Computed values

Crystal	Theory	Cell volume per atom [Å^3/atom]	experiment
CsCl-type RuTi	DFT (LDA)	13.8	volume = 14.47 Å³/atom (diffraction)